Crystal & Space group & Case & lab value & Functional & Remark & Result \\
\hline
triclinic Ca$_{4}$Mg$_{3}$FeSi$_{8}$O$_{24}$ & P1 & - & - & r2SCAN+U & the magnetic order is undecided & net magnetic moment μ 0.10 μB/atom \\
cubic Sr$_{3}$YFe$_{4}$Sn$_{12}$ & Pm-3n & double counting: fixed, bands: pbesol, kelvin: 600 & - & PBEsol+DMFT at 600 K with a fixed double counting & - & magnetic-ion character at the poorer band edge in DMFT, set to 0 if gapless or if a wide band determines the gap 0.00 % \\
monoclinic AuBO$_{2}$ & P2$_{1}$ & - & - & r²SCAN & - & volume per atom 12.5 Å³/atom \\
orthorhombic RuNb$_{2}$O$_{6}$ & Pbcn & - & - & r²SCAN & - & computed VBM–CBM gap 0.42 eV \\
tetragonal Fe$_{5}$B$_{3}$ & I4/mcm & double counting: fixed, kelvin: 600 & - & r2SCAN+DMFT at 600 K with a fixed double counting & - & magnetic-ion character at the poorer band edge in DMFT, set to 0 if gapless or if a wide band determines the gap 0.00 % \\
monoclinic GeRuO$_{4}$ & P2$_{1}$/c & - & - & HSE06 & - & computed VBM–CBM gap 2.35 eV \\
orthorhombic ZrSnGe & Immm & - & - & r²SCAN & - & E$_{f}$ -0.48 eV per atom \\
rhombohedral Cr$_{2}$O$_{3}$ & R-3c & - & density 5.21 g/cm³ (eskolaite, 298 K); Cr2O3 (corundum, R-3c): smallest direct gap 3.2 eV (film, 300 K, UV-Vis-IR absorption) & HSE06 & - & computed smallest direct band-gap energy E$_{g}$,dir 4.59 eV; D$_{calc}$ 5.25 g/cm^3 \\
orthorhombic Ni$_{6}$Ga$_{3}$GeAs$_{2}$ & Pmn2$_{1}$ & (001) surface, spin polarisation off & - & r²SCAN & - & surface formation energy 1.47 J/m^2 \\
monoclinic Zr$_{3}$TiN$_{5}$ & C2/m & - & - & r²SCAN & - & volume per atom 11.6 Å³/atom \\
Zr3Os3AlSi2 & P-62m & (20-21) surface & - & r²SCAN & - & surface formation energy 2.33 J/m^2 \\
monoclinic ThZrSe$_{2}$S$_{2}$ & P2$_{1}$/m & - & - & r2SCAN+rVV10 & - & volume per atom 26.2 Å³/atom \\
BiRuO4 & P1 & - & - & HSE06 & - & computed VBM–CBM gap 1.76 eV \\
monoclinic IrZn$_{2}$Sb & Cm & - & - & r2SCAN+rVV10 & - & E$_{f}$ -0.26 eV per atom \\
triclinic AlNbMoO$_{7}$ & P-1 & - & - & r2SCAN+rVV10 & - & D$_{calc}$ 4.94 g/cm^3; decomposition energy (negative if stable) 14 meV/atom; E$_{coh}$ 6.35 eV per atom \\
rhombohedral HfTa$_{2}$N$_{4}$H$_{2}$ & R-3m & plane: (0 0 1), along: 1 0 0 & - & PBEsol & - & theoretical shear strength 1.0 GPa; shear strain at peak stress 4 % \\
CrNb2O3 & P4/mmm & - & - & r²SCAN & - & G 140 GPa; elastic modulus 353 GPa \\
orthorhombic Mg$_{2}$AsN$_{3}$ & Cmc2$_{1}$ & - & - & r²SCAN & - & volume per atom 12.0 Å³/atom \\
Bi4As2Te3 & P-3m1 & (0001) surface & - & r2SCAN+D4 & - & surface formation energy 0.19 J/m^2 \\
monoclinic ZnFeO$_{2}$ & Cm & - & - & r2SCAN+U & - & D$_{calc}$ 5.25 g/cm^3 \\
cubic MgFeIr$_{2}$ & Fm-3m & (210) surface & - & r²SCAN & - & surface formation energy 2.44 J/m^2 \\
trigonal ScGeBO$_{5}$ & P3$_{1}$ & - & - & r²SCAN & - & D$_{calc}$ 4.19 g/cm^3; decomposition energy (negative if stable) 125 meV/atom; E$_{coh}$ 6.14 eV per atom \\
tetragonal MoO$_{2}$ & I4$_{1}$/amd & - & - & r2SCAN+U & - & maximum on-site magnetic moment 1.25 Bohr magnetons; net magnetization 0.60 T; absolute spin polarisation at the Fermi level 100 %; energetic preference for ferromagnetism over the lowest-lying alternative ordering 50 meV per magnetic atom \\
hexagonal B$_{2}$O$_{3}$ & P6$_{1}$ & - & - & r2SCANh & - & net magnetic moment μ 0.00 μB/atom \\